Calculated properties

With r2SCANh, we obtain for Li1 Nb8 O16 (P1̄, No. 2) a theoretical Eg of 0.00 eV.

Calculations on Co1 Hf1 Pt6 (Fm3̄m, No. 225) with DFT (r2SCAN) (remark: the magnetic order is undecided) yield a net magnetization of 0.00 μ_B/atom.

Calculations on Ca1 Ga1 La1 O4 (Pnma, No. 62) with hybrid DFT (HSE06) yield a theoretical Eg of 5.15 eV.

Calculations on T2-MgAl₂C₂ with HSE06+D3 yield a theoretical Eg of 2.52 eV.

With DFT (r2SCAN), we obtain for Cr3 Ge2 Ru2 (P4/mmm, No. 123) a V/N of 14.4 Å³/atom.

Calculations on Ge15 Se2 (P3̄m1, No. 164) with r2SCAN+rVV10 yield a formation energy of -0.02 eV atom⁻¹.

Calculations on SrZn15S16 (Pc) with r2SCANh yield a theoretical Eg of 3.23 eV.

With DFT (r2SCAN), we obtain for the (312) surface of Zr5PdGe2 (Cmcm) a surface energy σ of 1.71 J/m2.

Calculations on a (001)-oriented surface of La1 Sb1 Se1 (P4/nmm, No. 129) with DFT (r2SCAN) (remark: on (001), next to La and Se) yield a DFT-r2SCAN reaction barrier for H₂ dissociation starting from the free molecule and clean surface of 1.94 eV, a ΔE‡_diss(H₂*, r²SCAN) of 2.05 eV, a TS energy for H₂ bond scission calculated with the r2SCAN meta-GGA of 1.94 eV and an adsorption energy ΔE_ads of H₂ dissociated into neighboring fragments, calculated with r2SCAN of 1.93 eV.

With hybrid DFT (HSE06), we obtain for Bi3 Nb1 O7 (C222₁, No. 20) a theoretical Eg (direct) of 3.16 eV and a theoretical E_gap with SO coupling of 2.84 eV.

Calculations on Cd2 Ga1 Sb1 Te3 Zn1 (Pmn2₁, No. 31) with r2SCAN+rVV10 yield a net magnetization of 0.00 μ_B/atom.

With r2SCAN+rVV10, we obtain for Bi1 Rh2 (Pnma, No. 62) a V/N of 17.1 Å³/atom.

With hybrid DFT (HSE06), we obtain for Ac1 Cu7 In6 O14 (R3̄, No. 148) a net magnetization of 0.00 μ_B/atom.

With DFT (r2SCAN), we obtain for a (011)-oriented surface of Bi3 Ge1 Mo1 O12 V1 (P1, No. 1) a surface energy σ of 0.52 J/m2.

Calculations on Ba2 F18 Na3 Th3 (Im3̄m, No. 229) with DFT (r2SCAN) yield a net magnetization of 0.00 μ_B/atom.

With hybrid DFT (HSE06), we obtain for Cu2MoO5 (C2/m) a maximum local magnetic moment of 0.74 μB, a magnetic polarization J of 0.00 T and an energy gain of the FM state over the most stable alternative spin configuration of -5 meV per magnetic atom.

Calculations on a (331)-oriented surface of Ge1 Hf3 Si5 (Cmcm, No. 63) with DFT (r2SCAN) yield a workfunction of 4.42 eV.

With DFT (r2SCAN), we obtain for Sn3Si2O(PO4)6 (R-3) a self-trapping energy for holes of 0.94 eV, a hole polaron level depth (ε_pol − E_VBM) of 2.49 eV and an O-site self-trapped hole (STH) level above the valence band edge of 2.49 eV.

With r2SCAN+U, we obtain for a neutral O vacancy in Cs8Cr3TeO16 (Pm) a vacancy-induced change in total magnetic moment of 0.00 μB.

With DFT (r2SCAN), we obtain for a (112)-oriented surface of Ga2 Mn5 Si1 (I4/mmm, No. 139) a workfunction of 4.23 eV.

Calculations on Ba4 O19 Sb6 (I23, No. 197) with hybrid DFT (HSE06) yield a theoretical Eg of 2.78 eV.

Calculations on La6 Mo1 O12 (R3̄, No. 148) with hybrid DFT (HSE06) yield a V/N of 15.9 Å³/atom.

Calculations on Ca3ReN3 (P63/m) with DFT (r2SCAN) yield a shear modulus G of 34 GPa and a Young's modulus E of 89 GPa.

Calculations on Ba3AgCdS3F3 (Pmmn) with DFT (r2SCAN) yield a V/N of 22.5 Å³/atom.

Calculations on Al35 As1 Be1 C26 (Cm, No. 8) with hybrid DFT (HSE06) yield a theoretical Eg of 1.28 eV.

With DFT (r2SCAN), we obtain for a (001)-oriented surface of distorted antiperovskite Ca₃AsN a surface energy σ of 0.88 J/m2.

Calculations on β-tellurium dioxide (carriers: electrons) with hybrid DFT (HSE06) yield a smallest principal electron effective mass (HSE06) of 0.31 mₑ, a me* (HSE06, heaviest direction) of 1.00 mₑ, an assured electron density-of-states effective mass (HSE06) of 0.57 mₑ, an electron Fermi-surface complexity factor calculated with the HSE06 hybrid functional of 1.2, an assured electron complexity factor (HSE06) of 1.2 and a minimum vertical separation between the two lowest conduction bands near the CBM (HSE06) of 0.48 eV.

With r2SCAN+rVV10, we obtain for N4 Si2 W1 (R3m, No. 160) a formation energy of -1.16 eV atom⁻¹.

Calculations on Cl1 Ga1 Te1 (Pnnm, No. 58) with r2SCAN+rVV10 yield a V/N of 28.7 Å³/atom. In the lab, Cl1 Ga1 Te1 (Pnnm) shows a volume of 28.80 Å³/atom (diffraction).

Calculations on chalcopyrite silver indium telluride with G0W0 with spin-orbit coupling yield a theoretical Eg of 0.78 eV. Measurements on it find a band gap of 0.95 eV (chalcopyrite).

With DFT (r2SCAN), we obtain for the (2-21) surface of ScTi5N4 (P-1) a workfunction of 3.17 eV.

With DFT (r2SCAN), we obtain for a (112̄0)-oriented surface of Ni2 Si3 Zn1 (R3m, No. 160) (ISPIN = 1) a workfunction of 4.76 eV.